[r2SCAN meta-GGA] IrCu in #166: E_f = 0.09 eV atom⁻¹
[r2SCAN meta-GGA] FePtSb4 in #14: E_f = -0.21 eV atom⁻¹
[r2SCAN meta-GGA] K2MnO3 in #63: modulus of rigidity (G) = 26 GPa, elastic modulus = 68 GPa
[r2SCAN meta-GGA] BaPdTeO6 in #149: E_f = -1.51 eV atom⁻¹
[r2SCAN+rVV10] Mg4Sb2Te in I-42d, (101) surface: surface energy γ = 0.61 J/m^2
[r2SCAN+rVV10] RbLiPbF6 in #163: net magnetic moment μ = 0.00 μB per atom
[G0W0@r2SCAN] BaBiO(BO3) in #62: bandgap calculated with G0W0 = 5.65 eV
[r2SCAN+rVV10] CuGe2As3 in Cc: V/N = 21.7 Å³/atom
[HSE06 hybrid DFT] Al2CTe in #122: calculated band gap Eg = 1.38 eV
[r2SCAN+rVV10] SrAc2Bi9 in P4/mmm: V/N = 32.2 Å³/atom
[r2SCAN+rVV10] BaNd2ZnO5 in #140, (111) surface: surface energy γ = 1.37 J/m^2
[r2SCAN meta-GGA] LaPdSb in P63/mmc: V/N = 25.6 Å³/atom
[r2SCAN, over all directions] Bi2Ga4S9 in #11: electron band mass = 0.60 m_0
[r2SCAN+rVV10] Sb2SeS2 in #62: V/N = 28.1 Å³/atom
[derived from HSE06, and from the study of self-trapping (r2SCAN, with the carrier's self-interaction removed), with any spin-orbit correction] dmitryivanovite (CaAl2O4): calculated band gap (including any spin-orbit correction) minus the self-trapped hole level depth = 3.12 eV
[r2SCAN+rVV10] Sr2P2Se6 in #14: ρ = 4.42 g/cm³, energy above the convex hull of competing phases = -152 meV per atom, cohesive energy per atom = 3.86 eV atom⁻¹
[r2SCAN meta-GGA] Ac3P2S in #71: bulk elastic modulus = 72 GPa
[r2SCAN meta-GGA] BaSrNdSbO6 in F-43m: V/N = 15.6 Å³/atom
[r2SCAN meta-GGA] calcite-type GaBO3, neutral O vacancy defect: change in net spin moment caused by a single vacancy = 0.00 Bohr magnetons
[r2SCAN meta-GGA] Hf2TaSi2 in P4/mbm, (221) surface: surface energy γ = 2.45 J/m^2
[r2SCAN+DMFT at 600 K, paramagnetic] hexagonal perovskite Ba3CaRu2O9, double counting: following, kelvin: 600: maximum persistent local magnetic moment along one axis in the paramagnetic state (DMFT) = 2.17 Bohr magnetons
[r2SCAN meta-GGA] Sr23SnNb4O32 in #8: net magnetic moment μ = 0.00 μB per atom
[r2SCAN+D4] HfTaSe4 in C2/m: V/N = 23.9 Å³/atom
[r2SCAN+D4] Ho3AlC3 in #62: ρ = 8.73 g/cm³, energy above the convex hull of competing phases = 63 meV per atom
[r2SCAN meta-GGA] La4SiO2 in I4/mmm, (001) surface: surface energy γ = 0.79 J/m^2
[RPBE] Zr5CuSb3 in #193, (10-10) surface: oxygen adsorption energy calculated with the RPBE functional = -2.26 eV
[DFT (PBEsol)] Sc5Si4 in #62, (101) surface: work function φ = 3.71 eV
[r2SCAN+rVV10] TlGaTe2 in #140: V/N = 30.6 Å³/atom; vs observed: volume 30.48 Å³/atom (diffraction)
[r2SCAN+rVV10] monoclinic Ga2S3 in Cc: bulk elastic modulus = 42 GPa; vs observed: bulk modulus 49 GPa (powder, high-pressure X-ray diffraction data of Lai et al.)
[r2SCAN meta-GGA] ThPd in #62: bulk elastic modulus = 106 GPa
[r2SCAN meta-GGA] HfTeO5 in #15: modulus of rigidity (G) = 114 GPa, elastic modulus = 290 GPa
[r2SCAN meta-GGA] Cu7Si in #225, N interstitial: relaxation volume of one N interstitial = 9.2 Å3, change in total magnetization of the cell upon insertion of one N atom = 0.00 Bohr magnetons